Computed values

Within HSE, ScF3 (space group Pm-3m, no. 221) is found to have a calculated smallest direct band-gap energy Eg,dir of 9.31 eV.

manganite (MnO(OH)) was studied in r²SCAN+U+rVV10, where its calculated smallest direct band-gap energy Eg,dir equals 1.72 eV.

Within HSE, Na2SnGeF6 (space group Pm, no. 6) is found to have a calculated smallest direct band-gap energy Eg,dir of 4.82 eV.

Within HSE, CuBeBSe3 (space group C2221) is found to have a calculated smallest direct band-gap energy Eg,dir of 2.84 eV, a volumetric mass density of 5.22 g/cm³ and a formation energy with respect to competing phases of 20 meV/atom.

Within HSE, TlCu2TaS4 (space group Ama2, no. 40) is found to have a calculated smallest direct band-gap energy Eg,dir of 2.78 eV.

Within HSE, alpha-PbF2 (space group Pnma, no. 62) is found to have a calculated smallest direct band-gap energy Eg,dir of 5.78 eV. Experimentally, PbF2 (Fm-3m) has a band gap of 5.84 eV (298 K, reflectance).

Within HSE, CsTlCdCl4 (space group P21/m) is found to have a calculated smallest direct band-gap energy Eg,dir of 4.91 eV.

ZnBeTe2 (space group P-4m2) was studied in HSE, where its calculated smallest direct band-gap energy Eg,dir equals 2.79 eV.

SrAcCuSe3 (space group Cmcm, no. 63) was studied in HSE, where its calculated smallest direct band-gap energy Eg,dir equals 2.56 eV, its volumetric mass density equals 6.05 g/cm³ and its formation energy with respect to competing phases equals 30 meV/atom.

Within HSE, NaBeAs (space group P-6m2, no. 187) is found to have a calculated smallest direct band-gap energy Eg,dir of 2.05 eV.

Within HSE, AgScSe2 (space group I41md) is found to have a calculated smallest direct band-gap energy Eg,dir of 2.10 eV.

Within HSE, NaErTe2 (space group R-3m) (remark: 4f levels left out) is found to have a calculated smallest direct band-gap energy Eg,dir of 3.09 eV.

HfO2 (space group P42/nmc) was studied in HSE, where its calculated smallest direct band-gap energy Eg,dir equals 6.43 eV. When HfO2 (monoclinic, P21/c) is measured, the smallest direct gap is 5.61 eV (powder, 300 K, diffuse reflectance).

Within GGA-PBE, LiBr (space group F-43m, no. 216) is found to have a calculated smallest direct band-gap energy Eg,dir of 4.93 eV. Experiment gives LiBr (NaCl structure, Fm-3m) a band gap of 7.6 eV.

NbTcCl6 (space group C2, no. 5) was studied in r²SCAN+rVV10, where its calculated smallest direct band-gap energy Eg,dir equals 0.79 eV.

Within HSE, NaBiCl4 (space group I4_1/a, no. 88) is found to have a calculated smallest direct band-gap energy Eg,dir of 4.56 eV.